Computed values

At the r²SCAN level, a statistically disordered mixed crystal of Sc$_{0.233}$Zr$_{0.767}$N (Fm$\bar{3}$m) (remark: Its Zr was calculated without spin, though such an ion may have a moment. In our three tests the state with spin was the lower, so these values may be a wrong state's) shows an atomic volume of 11.9 Å^3/atom.
At the r2SCAN+U level, Ni$_5$O$_6$ (C2/m) shows an atomic volume of 9.6 Å^3/atom.
At the r2SCAN+U level, langasite-type Sr$_3$Fe$_3$NbSi$_2$O$_{14}$ shows an atomic volume of 13.4 Å^3/atom.
At the r²SCAN level, a random alloy of Ta0.75W0.25 (Im-3m) shows an atomic volume of 17.4 Å^3/atom.
According to r²SCAN, Gd$_2$V$_2$O$_7$ (Fd$\bar{3}$m) has an atomic volume of 11.6 Å^3/atom.
At the r²SCAN level, a statistically disordered mixed crystal of Nb$_{0.5}$Y$_{0.5}$B$_2$ (P6/mmm) shows an atomic volume of 10.4 Å^3/atom.
According to r²SCAN, EuPdP (P6$_3$/mmc) has an atomic volume of 20.6 Å^3/atom.
At the r2SCAN+rVV10 level, SiPF (R3m) shows an atomic volume of 19.0 Å^3/atom.
According to r²SCAN, a statistically disordered mixed crystal of Ca$_{0.369}$Sr$_{0.631}$O (Fm$\bar{3}$m) has an atomic volume of 15.9 Å^3/atom.
According to r²SCAN, a statistically disordered mixed crystal of Cu$_2$CdSiSe$_{2.5}$S$_{1.5}$ (Pmn2$_1$) has an atomic volume of 21.1 Å^3/atom.
According to r2SCAN+rVV10, a statistically disordered mixed crystal of Hf$_{0.35}$Zr$_{0.65}$Se$_3$ (P2$_1$/m) has an atomic volume of 23.9 Å^3/atom.
At the r²SCAN level, a random alloy of Cu2Cd0.75Fe0.25GeSe4 (I-42m) shows an atomic volume of 22.7 Å^3/atom.
Experimentally, C4H8CaO10P2 (P2/c) has a volume of 10.13 Å³/atom (85 K, diffraction). According to r2SCAN+rVV10, C4H8CaO10P2 (P2/c) has an atomic volume of 9.8 Å^3/atom.
At the r²SCAN level, a statistically disordered mixed crystal of Cu$_2$SiSe$_{0.312}$S$_{2.688}$ (Cc) shows an atomic volume of 17.7 Å^3/atom.
According to r2SCAN+rVV10, a statistically disordered mixed crystal of W$_{0.872}$Te$_{0.128}$S$_2$ (R3m) (remark: The semilocal gap was 0.10 eV narrower at other k-points than at the end members' valleys, so the gap is too wide by about that) has an atomic volume of 19.0 Å^3/atom.
According to r²SCAN, a statistically disordered mixed crystal of Ca$_{0.5}$Sr$_{0.5}$Rh$_2$Ge$_2$ (I4/mmm) has an atomic volume of 18.4 Å^3/atom.
At the r²SCAN level, Ge$_3$Se$_4$ (C2/m) shows an atomic volume of 23.0 Å^3/atom.
According to r²SCAN, Bi$_2$S$_6$O$_{21}$ (P$\bar{1}$) has an atomic volume of 13.5 Å^3/atom.
At the r²SCAN level, TbHo3S6 (P21/m) shows an atomic volume of 22.9 Å^3/atom.
According to r2SCAN+U, a random alloy of Gd0.125Ca0.875TiO3 (Pnma) has an atomic volume of 11.2 Å^3/atom.
At the r²SCAN level, a statistically disordered mixed crystal of Nb$_3$In$_{0.5}$Bi$_{0.5}$ (Pm$\bar{3}$n) shows an atomic volume of 19.0 Å^3/atom.
According to r2SCAN+rVV10, Pb$_2$Sb$_2$Te$_5$ (P$\bar{3}$m1) has an atomic volume of 33.4 Å^3/atom.
According to r2SCAN+rVV10, Ac$_3$Si$_2$S$_8$I (C2/c) has an atomic volume of 26.4 Å^3/atom.
According to r²SCAN, a statistically disordered mixed crystal of Y$_{0.25}$In$_{0.75}$TaO$_4$ (P2/c) has an atomic volume of 12.3 Å^3/atom.
When BaMo(PO4)2 (C2/m) is measured, the volume is 14.06 Å³/atom (diffraction). At the r2SCAN+U level, BaMo(PO4)2 (P-1) shows an atomic volume of 14.2 Å^3/atom.
According to r²SCAN, a statistically disordered mixed crystal of CuGaS$_{1.5}$Se$_{0.5}$ (I$\bar{4}$2d) has an atomic volume of 19.4 Å^3/atom.
At the r²SCAN level, a statistically disordered mixed crystal of Co$_{1.5}$Rh$_{0.5}$MnSn (Fm$\bar{3}$m) shows an atomic volume of 13.8 Å^3/atom.
According to r²SCAN, a statistically disordered mixed crystal of Al$_{0.733}$Ru$_{0.267}$P (F$\bar{4}$3m) has an atomic volume of 19.8 Å^3/atom.
According to r²SCAN, a random alloy of Mg0.875V0.125S (Fm-3m) has an atomic volume of 17.4 Å^3/atom.
According to r²SCAN, a statistically disordered mixed crystal of Y$_5$Ge$_{2.25}$In$_{0.75}$ (P6$_3$/mcm) has an atomic volume of 26.2 Å^3/atom.
At the r²SCAN level, a random alloy of Cr1.25W3.75Si3 (I4/mcm) shows an atomic volume of 13.9 Å^3/atom.
According to r²SCAN, a statistically disordered mixed crystal of Sc$_{0.923}$Al$_{0.077}$N (Fm$\bar{3}$m) has an atomic volume of 11.2 Å^3/atom.